Q: What does DFT-PBEsol give for NaAsF6 (R-3)?
A: The bulk modulus B is 7 GPa.

Task: estimate the rev-vdW-DF2 result for Ru2AuGa4 (I4/mmm) (remark: doubtful: it includes the strain energy of another functional's geometry).
Answer: ΔHf -0.11 eV atom⁻¹

Q: What does GAM give for La2P (I4_1/amd)?
A: The average volume per atom is 34.7 A^3/atom.

Task: estimate the SevenNet-l3i5 (machine-learned potential) result for AsNbO4 (Cmc21).
Answer: average volume per atom 13.9 A^3/atom

Task: estimate the DFT (LDA) result for HfSi2GeSe8 (Cmm2).
Answer: computed band gap 0.00 eV

Q: What does r2SCAN+SOC give for SrLa3Al8 (P3m1)?
A: The ΔHf is -0.45 eV atom⁻¹.

Q: What does DFT-PBEsol give for Zr2MoAg (P4/mmm)?
A: The Debye temperature ΘD from the average sound velocity is 254.8 K.

Q: What does DFT-r2SCAN give for SrAg3Ga (I4mm)?
A: The ΔHf is -0.23 eV atom⁻¹.

Q: What does DFT (LDA) give for rocksalt TaC (Fm-3m) (+4.5% strain applied along the [110] axis)?
A: The average volume per atom is 11.1 A^3/atom.
As measured, unstrained TaC (Fm-3m) has a volume of 11.04 Å³/atom (diffraction).

Task: estimate the rVV10 result for TiTe2 (P6_3/mmc).
Answer: average volume per atom 28.0 A^3/atom
As measured, TiTe2 (P-3m1) has a volume of 26.76 Å³/atom (diffraction).

Task: estimate the optB88-vdW result for W3Te4S2 (P1).
Answer: average volume per atom 24.5 A^3/atom

Q: What does r2SCAN+rVV10 give for Pb2Bi2STe4 (R3m)?
A: The lowest q = 0 optical phonon frequency ν_opt (minus sign if imaginary) is 19.61 cm-1.

Q: What does rSCAN give for AlB2P2As (Imm2)?
A: The average volume per atom is 15.0 A^3/atom.

Task: estimate the r2SCAN+rVV10 result for Hf3Te2 (I4/mmm).
Answer: average volume per atom 24.8 A^3/atom

Q: What does DFT-r2SCAN give for ScYN2 (Pmmm)?
A: The polycrystalline transverse sound velocity is 5.236 km s⁻¹ and the Debye temperature ΘD from the average sound velocity is 730.2 K.

Q: What does DFT-r2SCAN give for Tl2AsF5 (I4mm)?
A: The average volume per atom is 19.2 A^3/atom.

Q: What does DFT-PBEsol give for SrMg2La (P4/mmm) (remark: without LO-TO splitting)?
A: The top zone-centre optical mode is 187 cm-1.

Task: estimate the r2SCAN+D3(BJ)-ATM result for VWP2 (Imm2).
Answer: ΔHf -0.72 eV atom⁻¹

Task: estimate the r2SCAN+D3(BJ) result for RbTaOI2Br2 (C2).
Answer: mean shortest distance from Br to any other atom 2.543 Å and mean shortest distance from I to any other atom 2.778 Å

Q: What does DFT-r2SCAN give for KNaZr2O6 (Cm) (remark: doubtful: the cell and its end members may not have kept one structure)?
A: The mixing energy relative to KZrO3 and NaZrO3 in the C2/m structure is 6.531 meV per atom.

Task: estimate the DFT-PBEsol result for MoZn2Al (P4/mmm) (shear strain of +4.5% between the [100] and [001] directions).
Answer: lowest q = 0 optical phonon frequency ν_opt (minus sign if imaginary) 166.2 cm-1

Q: What does DFT-HSE06 give for CdSnSb2 (I-42d) (remark: doubtful: it includes the strain energy of another functional's geometry)?
A: The ΔHf is -0.09 eV atom⁻¹.

Q: What does DFT (LDA) give for KGaSe2 (I-42d) (remark: without LO-TO splitting)?
A: The top zone-centre optical mode is 266 cm-1.

Q: What does DFT-r2SCAN give for KRbMg2Sb2 (P4mm)?
A: The average volume per atom is 33.1 A^3/atom.

Task: estimate the DFT-PBEsol result for CsCl-type CaPd (Pm-3m).
Answer: computed band gap 0.00 eV

Task: estimate the DFT-r2SCAN result for Ta5Zr (Cmmm) (using the Ta5Nb cell parameters).
Answer: average distance from each atom to its closest neighbor 2.813 Å and mean bond length between the Zr site and its 8 nearest neighbours 2.903 Å

Task: estimate the TM result for Al4NPAs2 (P-42m) (-2% biaxial strain parallel to (001)).
Answer: computed band gap 0.00 eV

Task: estimate the PBEsol+D3(BJ) result for CaZnHgF6 (Imm2) (remark: doubtful: it includes the strain energy of another functional's geometry).
Answer: ΔHf -2.50 eV atom⁻¹

Q: What does DFT-PBEsol give for half-Heusler TiRhSb (remark: without LO-TO splitting)?
A: The top zone-centre optical mode is 234 cm-1.

Q: What does DFT-r2SCAN give for InBiTe2 (R3m)?
A: The ΔHf is -0.25 eV atom⁻¹.

Task: estimate the N12 result for NaBaSeF (P4/nmm).
Answer: arithmetic mean of the Voigt and Reuss shear moduli 19.75 GPa, Young's modulus (Voigt–Reuss–Hill average) 50.44 GPa, c11 74.50 GPa, c12 15.35 GPa and c13 27.31 GPa

Q: What does DFT-PBEsol give for Mn2Fe2HfZrSi4 (C222)?
A: The electronic DOS in a window of about ±0.4 eV centered on the Fermi energy is 0.687 states/eV per atom, the spin polarisation in the vicinity of the Fermi level is -34.09 % and the max. atomic spin moment ms is 1.927 μB.